Calculated properties

Sr2OCl2 in Ibam, start: HSE06 / GW (G₀W₀@HSE06) / calculated band gap 6.2 eV
SrMn2Sb2 in P-3m1, no. 164 / r2SCAN+rVV10 / shear modulus G 27 GPa / elastic modulus (E) 69 GPa
dehydroxylated pyrophyllite (Al2Si4O11) in P-1 / r2SCAN+D4 / volume 13 Å3/atom [experiment: volume = 13.06 Å³/atom (diffraction)]
Cu2TcI6 in R-3, no. 148 / r2SCAN+rVV10 / net spin moment 0.0 μB/atom
MnFe4Al3 in P4/mmm, no. 123 / r2SCAN / volumetric mass density 5.82 g/cm^3 / signed distance to the hull of all other phases (positive above) 76 meV atom⁻¹ / E_coh 4.26 eV per atom / density of states at the Fermi level 0.39 per eV per atom
CuHg2AlSe4 in I-4, no. 82 / r2SCAN+rVV10 / calculated Eg (direct) 0.14 eV
Lu4Al2O9 in P21/c, (11-1) surface / r2SCAN / surface energy σ 1.4 J/m^2
NaPt3B in P6/mmm, no. 191 / PBEsol / volume 15 Å3/atom [experiment: volume = 14.67 Å³/atom (diffraction)]
ThRu2B2 in Fddd, no. 70, (111) slab / PBEsol / electron work function 3.3 eV
double perovskite Ba2CaMoO6 / r2SCAN / calculated Eg (direct) 2.55 eV
HfAu5 in C2/m, no. 12 / r2SCAN / volumetric mass density 17.84 g/cm^3 / signed distance to the hull of all other phases (positive above) 64 meV atom⁻¹ / E_coh 4.21 eV per atom / density of states at the Fermi level 0.41 per eV per atom
LiCaBi in Pnma, no. 62, (210) slab / r2SCAN / surface energy σ 0.6 J/m^2
ScRu2 in P63/mmc, no. 194 / r2SCAN / shear modulus G 54 GPa / elastic modulus (E) 148 GPa
ZrMo2O8 in C2/m, interstitial W / the study of a defect in HSE06 (with r2SCAN+rVV10's lattice and size correction) / depth of the defect donor level from the conduction band edge (HSE06 hybrid functional) 0.12 eV / deepest defect level from the nearest band edge (HSE06) 1.98 eV
Y6MnBi2 in P-62m, no. 189 / r2SCAN / volumetric mass density 6.35 g/cm^3 / signed distance to the hull of all other phases (positive above) -51 meV atom⁻¹ / E_coh 4.19 eV per atom / density of states at the Fermi level 0.30 per eV per atom
Hf2CN in R-3m / r2SCAN / E_form -1.6 eV per atom
TlHfF5 in P21/c, no. 14 / r2SCAN / volume 15 Å3/atom
La3RuGe3 in Cmcm, no. 63, (011) slab / r2SCAN / electron work function 2.7 eV
NbRh in Pmma, no. 51 / r2SCAN / E_form -0.4 eV per atom
HfZr3 in P63/mmc, no. 194, (20-21) slab / the study of adsorption in HSE06+D4 (starting from r2SCAN's structures) / HSE06+D4 adsorption energy of hydrogen -1.28 eV
ScTi2N2 in Immm, no. 71 / r2SCAN / volumetric mass density 4.55 g/cm^3 / signed distance to the hull of all other phases (positive above) 48 meV atom⁻¹ / E_coh 6.29 eV per atom / density of states at the Fermi level 0.51 per eV per atom
Ca3AuN in Pnma, no. 62 / r2SCAN / E_form -0.8 eV per atom
CdAl4Sb4S in R3m, no. 160 / a search for surface states (r2SCAN+rVV10) (remark: may differ on a face or cut of like energy) / calculated energy depth to which empty surface states extend into the bandgap 0.00 eV / calculated intrusion of filled surface bands into the bulk gap 0.00 eV / calculated energy range of the band gap covered by surface states 0.00 eV
Zr2Ni7 in C2/m, (100) surface, no spin / r2SCAN / electron work function 4.1 eV
LaCu in Pnma, (211) surface / r2SCAN+rVV10 / electron work function 3.1 eV
Na2PdS2 in Cmc21 / optB86b-vdW / E_form -0.9 eV per atom
CsCuSe4 in P212121, no. 19, (011) slab / r2SCAN+rVV10 / surface energy σ 0.3 J/m^2
Na8TbPaMo8O32 in I-4, no. 82, (001) slab / r2SCAN / surface energy σ 0.5 J/m^2
CaNi4Zn in Cmmm, no. 65 / r2SCAN+rVV10 / volume 14 Å3/atom
ullmannite-type IrSbSe in P213 / r2SCAN / volume 20 Å3/atom
Bi15GaO24 in P1, no. 1 / r2SCANh / E_form -1.3 eV per atom
DyAgTe2 in P-421m, no. 113 / HSE06 / volume 30 Å3/atom